GaBP2 in Cm was studied in PET-OMAD-S (machine-learned potential), where its compression modulus equals 113 GPa. Within DFT-HSE06, Zn4Cu4As3P in I4mm is found to have a formation energy per atom of -0.10 eV/atom. Within DFT (LDA), MgZn2In2O6 in R3m, #160 (+2% equibiaxial strain in (11-20), other strain components zero) is found to have a computed band gap E_g of 0.86 eV. CaZnPb in P63mc (at 0.5 GPa) was studied in DFT-r2SCAN, where its lowest zone-center optical phonon frequency (negative if imaginary) equals 68.47 cm⁻¹. ScCuIn in F-43m (on the lattice of ScZnIn) was studied in LDA+SOC, where its computed band gap E_g equals 0.00 eV. moganite (SiO2) was studied in DFT-r2SCAN, where its a equals 13.79 Å, its lattice constant b equals 4.867 Å, its c-axis length equals 8.715 Å, its ρ_calc equals 2.628 g/cm3, its average nearest-neighbor distance equals 1.612 Å and its conventional-cell β equals 128.9 degrees. When SiO2 (low moganite, C2/c) is measured, the density is 2.62 g/cm³ (298 K, crystallographic). Within DFT-HSE06, LiYCu4 in F-43m, #216 is found to have a compression modulus of 79 GPa. Within DFT-r2SCAN, RbK2I3 in P-3m1, #164 is found to have an average electron effective mass of 0.34 m_e. Within DFT-PBEsol, InAl2P3 in Imm2 (at 1 GPa) (remark: without LO-TO splitting) is found to have a top zone-centre optical mode of 446 cm⁻¹. K2SnSe3 in P-1, #2 was studied in PET-OMAD-S (machine-learned potential), where its atomic volume equals 32.7 Å^3/atom. Within rVV10, 2H-WSe2 in P6_3/mmc, #194 (remark: without LO-TO splitting) is found to have a top zone-centre optical mode of 290 cm⁻¹. As measured, it has a highest zone-centre phonon of 310 cm⁻¹ (resonant Raman scattering). RbCdPBr3Cl3 in P1 was studied in DFT-PBEsol, where its formation energy per atom equals -1.01 eV/atom.